Simulation summary

| Compound | Functional | Theoretical lowest direct band-gap energy E_dir [eV] | observed |
|---|---|---|---|
| anatase-type TaNO | WC | 1.876 | TaNO (C2/m): smallest direct gap = 2.59 eV (powder, optical) |